First-principles data

Formula  Space group  experiment  Functional  Remark  Result
Li2Mg27Zn8Hf2O40  P1  -  hybrid DFT (HSE06)  -  calculated min. direct gap 4.55 eV; calculated band-gap energy (incl. SOC) 4.36 eV
MgSc6C2O6  Fm-3m  -  r2SCANh  -  calculated min. direct gap 0.57 eV; mass density 3.92 g/cm^3; energy above the convex hull of competing phases 38 meV per atom
ScGaTeO6  P321  -  r2SCAN+rVV10  -  calculated min. direct gap 4.06 eV
Sr3B8O13F4  Cm  -  hybrid DFT (HSE06)  -  calculated min. direct gap 9.26 eV; calculated band-gap energy (incl. SOC) 8.89 eV
Mg3CdTe4  I-42m  Mg3CdTe4 (alloy, F-43m): band gap = 2.8 eV (film)  hybrid DFT (HSE06)  -  calculated min. direct gap 2.85 eV
Sc2SiO5  C2/c  Sc2SiO5 (monoclinic C2/c): density = 3.52 g/cm³ (single crystal)  hybrid DFT (HSE06)  -  calculated min. direct gap 6.62 eV; mass density 3.41 g/cm^3; energy above the convex hull of competing phases -7 meV per atom
BiCu2SbS4  P21/m  -  hybrid DFT (HSE06)  -  calculated min. direct gap 1.61 eV
PrRhTe  F-43m  -  r2SCANh  4f levels left out  calculated min. direct gap 1.52 eV; calculated band-gap energy (incl. SOC) 1.27 eV
FeGa3O6  P-1  Ga1.5Fe0.5O3 (alloy, C2/m): smallest direct gap = 3.68 eV (film, doped, optical transmission), band gap = 2.78 eV (film, doped, optical transmission)  r2SCAN+U  -  calculated min. direct gap 3.15 eV; calculated band-gap energy (incl. SOC) 3.12 eV
MgVO2  R-3m  -  hybrid DFT (HSE06)  -  calculated min. direct gap 3.46 eV; mass density 4.65 g/cm^3; energy above the convex hull of competing phases -7 meV per atom
TlFe(CO3)(TeO3)  P1  -  r2SCAN+U+rVV10  -  calculated min. direct gap 2.37 eV
hafnium dioxide (HfO2)  P63/mmc  HfO2 (amorphous): band gap = 5.7 eV (electron energy loss spectroscopy); HfO2 (monoclinic, P21/c): smallest direct gap = 5.61 eV (powder, 300 K, diffuse reflectance); HfO2 (phase not stated): density = 10 g/cm³  HSE06+D3  -  calculated min. direct gap 3.44 eV; calculated band-gap energy (incl. SOC) 2.50 eV; mass density 9.33 g/cm^3; energy above the convex hull of competing phases 907 meV per atom